DFT results

Crystal  Symmetry  System  Functional  Calculated band gap [eV]  measured
Na2In2GeS6  Cc  on the r2SCAN+rVV10 structure  G₀W₀@r2SCAN, plus r2SCAN's shift by spin-orbit coupling  4.08  band gap = 3.17 eV (powder, 298 K, UV-vis diffuse reflectance)